C2H10F10N2Np2 (C2/c): calculated and measured properties

Volume: calculated: r2SCAN+rVV10 9.27 Å³/atom | experiment: 9.48 Å³/atom (193 K, diffraction)